{"formula": "Mg2CdZnSe4", "sg": "P4/mmm", "xc": "SevenNet-l3i5 (machine-learned potential)", "mean atomic volume [Å^3/atom]": 21.4}
{"formula": "Ba2ScNbO6", "sg": "P4/mmm", "xc": "GGA-PBEsol", "mean atomic volume [Å^3/atom]": 13.9}
{"formula": "InB4N4P", "sg": "R3m", "xc": "PET-OMat-S (machine-learned potential)", "polycrystalline shear modulus in the Voigt-Reuss-Hill approximation [GPa]": 43.21, "E_VRH [GPa]": 121.1, "single-crystal elastic constant C11 [GPa]": 403.4, "single-crystal elastic constant C12 [GPa]": 105.2, "single-crystal elastic constant C13 [GPa]": 150.9, "single-crystal elastic constant C33 [GPa]": 251.8}
{"formula": "V2O5", "case": "2D form, ε_biax = +1.5% in plane", "xc": "HSEsol", "electron affinity (EA) [eV]": 7.00}
{"formula": "LaZrBr2", "sg": "R3m", "case": "ε_biax = +0.5% in the (0001) plane", "xc": "PBE+D3(BJ)", "mean carrier speed at the Fermi energy [10⁵ m/s]": 0.991, "elastic strain energy [meV/atom]": 0.361, "mean in-plane stress σ_∥ (positive = tensile) [GPa]": 0.364}
{"formula": "ZrNb3C4", "sg": "R-3m", "case": "ε_biax = +3% in the (0001) plane", "xc": "PET-OMAD-S (machine-learned potential)", "elastic strain energy [meV/atom]": 27.11, "mean in-plane stress σ_∥ (positive = tensile) [GPa]": 12.68}
{"formula": "ordered In0.75Al0.25P", "sg": "Cm", "case": "fixed Ga3AlP4 cell", "xc": "r²SCAN", "calculated minimum vertical band gap [eV]": 1.992, "experiment": "In0.75Al0.25P (alloy, P63mc): band gap 2.05 eV (nanostructure, 300 K, cathodoluminescence)"}
{"formula": "ordered Cd0.8Zn0.2Te", "sg": "Imm2", "case": "ε_biax = -4.5% in the (001) plane", "xc": "Stillinger-Weber (force field)", "elastic strain energy [meV/atom]": 28.85, "mean in-plane stress σ_∥ (positive = tensile) [GPa]": -3.185}